{"compound": "TiGeO3", "space_group": "R-3", "method": "r²SCAN", "modulus of elasticity in shear [GPa]": 24, "E [GPa]": 60}
{"compound": "cubic Ti₆AuIn", "space_group": "Pm3̄", "system": "(110) surface plane", "method": "PBEsol", "E_vac − E_F [eV]": 3.64}
{"compound": "monoclinic ZnSeO₃·H₂O", "space_group": "P2₁/c", "method": "r²SCAN", "B_0 [GPa]": 24}
{"compound": "orthorhombic MgB₄", "space_group": "Pnma", "method": "r2SCAN+rVV10, at 300 K with vibrations", "mean atomic volume at T = 300 K (r²SCAN, lattice vibrations included) [Å^3/atom]": 8.99, "experimental value": "volume 9.04 Å³/atom (diffraction)"}